Simulation summary

Experimentally, NbN (Fm-3m) has a volume of 10.50 Å³/atom (diffraction). At the PBE level, NbN [Fm-3m] shows a V/N of 10.7 Å³ per atom. According to LDA, NiRu [P4/mmm] has a softest optical mode frequency at q = 0 (negative if unstable) of 183.5 cm-1. In the lab, H2NiO2 (P-3m1) shows a highest zone-centre phonon of 3636 cm⁻¹ (beta, brucite type, powder, 300 K, FTIR transmission). According to r2SCAN+rVV10, H2NiO2 [P-3m1] (remark: without LO-TO splitting) has a highest Γ-point phonon frequency of 3752 cm-1. According to optB88-vdW, zinc-blende HfC has a calculated minimum direct band gap of 0.311 eV. According to SCAN, ordered Sn0.5Si0.5O2 [P2_1] (remark: doubtful: it includes the strain energy of another functional's geometry) has a ΔEf of -2.26 eV/atom. At the PBE level, ScPb2TaO6 [Pmm2] shows a V/N of 14.2 Å³ per atom. At the PET-OMAD-S (machine-learned potential) level, CsW2S6 [Fd-3m] (remark: without LO-TO splitting) shows a highest Γ-point phonon frequency of 466 cm-1. At the r2SCAN level, CsSnBrI2 perovskite [P4/mmm] shows a reciprocal of the direction-averaged inverse hole effective mass of 0.048 m0. According to PBE, a two-dimensional (2D) nanosheet of ZrSnS4 has an ionisation energy of 6.60 eV. According to r2SCAN+rVV10, FeCoNi [Imm2] (+3% biaxial strain in the (001) plane) has a calculated bandgap of 0.00 eV. In experiments on unstrained HfO2 (P21/c), the volume is 11.53 Å³/atom (diffraction). At the PET-OMAD-S (machine-learned potential) level, ferroelectric orthorhombic HfO2 ((001) plane strained biaxially by -1.5%) shows a V/N of 10.7 Å³ per atom. At the PBEsol level, Ru2B3 [P6_3/mmc] ((0001) plane strained biaxially by +1%) shows a strain along the (0001) plane normal of -0.410 %. Experiment gives In0.5Al0.5N (alloy, wurtzite, P63mc) an optical gap of 2.56 eV (film, sputtered on sapphire, degenerate n-type 10^20-10^21 cm-3, Burstein-Moss shifted). According to revPBE, ordered In0.5Al0.5N [P3m1] (+3% [0001] uniaxial strain, lateral dimensions fixed) has a calculated bandgap of 0.63 eV. According to MS2, Ga6AlP2As5 [Cm] ([100] axis strained uniaxially by -1%) has a calculated bandgap of 1.25 eV. At the r2SCAN+D3(BJ)+SOC level, Ag6InSn [Pmm2] shows a calculated bandgap of 0.00 eV. Measurements on MoP (P-6m2) find a highest zone-centre phonon of 409 cm⁻¹ (single crystal, Raman at room temperature). According to PBEsol, MoP [P-6m2] (remark: without LO-TO splitting) has a highest Γ-point phonon frequency of 412 cm-1. At the LDA level, ordered Ge1.5Si1.5N4 [R3] ((0001) plane strained biaxially by +2.25%) shows a calculated bandgap of 2.92 eV. At the PBE+D3(BJ) level, TaPtS4 [P2/m] (at 1 GPa) shows a calculated bandgap of 0.00 eV. At the SevenNet-0 (machine-learned potential) level, Fe4PtNi5 [P2/m] shows a V/N of 11.7 Å³ per atom. At the PBEsol level, C3Si [P-4m2] shows a static dielectric constant of 8.8. Experimentally, PbHfO3 (Pbam) has a volume of 13.97 Å³/atom (diffraction). According to revTPSS, cubic PbHfO3 [Pm-3m] (started as Pmmm) has a V/N of 14.0 Å³ per atom. According to HSE06@PBE, InGaAl2N4 [Cm] (-1% biaxial strain in the (001) plane) has a calculated bandgap of 2.94 eV. At the SevenNet-0 (machine-learned potential) level, Mg4Zn4S5Se3 [R3m] (-2% biaxial strain in the (0001) plane) shows a strain energy Es of 6.347 meV per atom and a mean biaxial stress (tension positive) of -2.262 GPa. According to PBE, SnGeBi4Te8 [C2/m] has a minimum first-shell coordination distance d_min of Te of 3.008 Å and a longest center-to-vertex distance in the Te coordination polyhedron of 3.377 Å. According to LDA, IrCo3 [Cmmm] has a net spin moment of 1.21 μB/atom. According to PET-OMat-S (machine-learned potential), ordered BeSe0.25S0.75 [P-43m] has a V/N of 15.2 Å³ per atom. According to PBEsol, CaPbTi2O6 [P4/mmm] has a ρ_calc of 6.255 g/cm^3, an average nearest-neighbor distance of 2.085 Å, a unit-cell parameter a of 3.875 Å, a c-axis lattice parameter of 7.761 Å and an average Ti-site bond length (6 nearest neighbors) of 1.939 Å. At the MACE-MPA-0 (machine-learned potential) level, CaIn [Pm-3m] shows a V/N of 28.9 Å³ per atom. At the PBEsol level, B4AlNAs4 [R3m] (remark: doubtful) shows a static dielectric constant of 10.6. According to PBE, IrCo3Si4 [R3] (+1% uniaxial strain along [0001]) (remark: without LO-TO splitting) has a highest Γ-point phonon frequency of 413 cm-1. At the PBEsol level, ordered GaSb0.5PAs0.5 [Imm2] shows an electronic DOS in a window of about ±0.2 eV centered on the Fermi energy of 0.156 states/eV per atom, a shear modulus (VRH average) of 26.07 GPa and a polycrystalline Young's modulus (Hill) of 66.69 GPa. According to r2SCAN, In4PN3 [P-43m] (remark: without LO-TO splitting) has a highest Γ-point phonon frequency of 498 cm-1.